- NiAs-type NiS, pressurized to 5 GPa: SevenNet-0 (machine-learned potential) V/N 13 Å3/atom [lab value: NiS (P63/mmc) at ambient pressure: volume = 13.60 Å³/atom (diffraction)]
- InOF (R$\bar{3}$m, rhombohedral): GGA-PBE V/N 12 Å3/atom [lab value: InOF (Fddd): volume = 12.48 Å³/atom (diffraction)]
- Rb (Im$\bar{3}$m, cubic), (001) biaxial strain, ε = +0.8%: SevenNet-0 (machine-learned potential) (remark: doubtful: the cell may not be fully relaxed) V/N 104 Å3/atom [lab value: unstrained Rb (Im-3m): volume = 87.10 Å³/atom (5 K, diffraction)]
- AlBP$_2$ (P3m1, trigonal), ε_[1$\bar{1}$00] = +1.5%, uniaxial: GGA-PBEsol V/N 16 Å3/atom
- CaBe$_2$P$_2$ (P$\bar{3}$m1, trigonal): DFT-LDA V/N 15 Å3/atom
- AgCuAl3 (P3m1): GGA-PBEsol V/N 16 Å3/atom
- GaBAs$_2$ (R3m, rhombohedral), ε_[0001] = +3%, uniaxial: PET-OMat-S (machine-learned potential) V/N 19 Å3/atom
- Co2P (Fm-3m): GGA-PBE V/N 11 Å3/atom [lab value: Co2P (Pnma): volume = 10.92 Å³/atom (diffraction)]
- osbornite (TiN), ε_[110] = -2.4%, uniaxial: SevenNet-0 (machine-learned potential) V/N 10 Å3/atom [lab value: unstrained TiN (Fm-3m): volume = 9.51 Å³/atom (diffraction)]
- BaSn (Cmcm): GGA-PBEsol V/N 38 Å3/atom [lab value: volume = 38.53 Å³/atom (diffraction)]
- HfZr$_2$N$_3$ (P$\bar{3}$m1, trigonal): SevenNet-0 (machine-learned potential) V/N 12 Å3/atom
- Ga$_3$NP$_2$ (I$\bar{4}$m2, tetragonal): GGA-PBEsol V/N 17 Å3/atom
- CsCl-type ScCd: r²SCAN V/N 22 Å3/atom
- AgNO3 (R-3c): GGA-PBE V/N 14 Å3/atom [lab value: AgNO3 (Pbca): volume = 12.97 Å³/atom (diffraction)]
- cubic CsCdCl3 (Pm-3m), at 0.5 GPa: GGA-PBEsol V/N 28 Å3/atom [lab value: CsCdCl3 (Pm-3m) at ambient pressure: volume = 28.12 Å³/atom (diffraction)]
- KH (Fm$\bar{3}$m, cubic): GGA-PBE V/N 23 Å3/atom [lab value: volume = 23.15 Å³/atom (diffraction)]
- Ag (Fm-3m): DFT-LDA V/N 16 Å3/atom [lab value: volume = 17.06 Å³/atom (diffraction)]
- Ruddlesden-Popper Ba2SnO4 (I4/mmm), at 3 GPa: rigid-ion Morse (force field) V/N 16 Å3/atom [lab value: Ba2SnO4 (I4/mmm) at ambient pressure: volume = 16.17 Å³/atom (diffraction)]
- rocksalt LiCl: PET-OMat-S (machine-learned potential) V/N 17 Å3/atom [lab value: volume = 17.00 Å³/atom (diffraction)]
- InAlN2 (R3m), +0.8% biaxial strain in the (0001) plane: r²SCAN V/N 13 Å3/atom
- zinc-blende CdS (F-43m): revTPSS V/N 26 Å3/atom [lab value: volume = 24.81 Å³/atom (diffraction)]
- antifluorite Li$_2$Te: PBEsol+D3(BJ) V/N 21 Å3/atom [lab value: volume = 22.93 Å³/atom (diffraction)]
- MgZnO2 (P3m1), +4.5% uniaxial strain along [0001]: rigid-ion Morse (force field) V/N 12 Å3/atom
- antifluorite Mg2Sn (Fm-3m), -1% biaxial strain in the (001) plane: GGA-PBEsol V/N 25 Å3/atom [lab value: unstrained Mg2Sn (Fm-3m): volume = 25.80 Å³/atom (diffraction)]
- zincblende AlP: PET-MAD-S 1.6 (machine-learned potential) V/N 21 Å3/atom
- SrCa$_3$F$_8$ (Pm$\bar{3}$m, cubic): GGA-PBEsol V/N 14 Å3/atom
- TiSi2C3 (I-4m2): DFT-LDA V/N 11 Å3/atom
- NaCl-type BaS: GGA-PBEsol V/N 32 Å3/atom [lab value: volume = 32.58 Å³/atom (diffraction)]
- YPt$_5$ (P6/mmm, hexagonal): GGA-PBEsol V/N 18 Å3/atom
- LaGa$_2$ (P6/mmm, hexagonal): GGA-PBE V/N 24 Å3/atom [lab value: volume = 23.71 Å³/atom (diffraction)]
- Hg$_4$Te$_3$Se (P$\bar{4}$3m, cubic): Stillinger-Weber (force field) V/N 32 Å3/atom
- HfZrCN (P3m1, trigonal): SevenNet-l3i5 (machine-learned potential) V/N 13 Å3/atom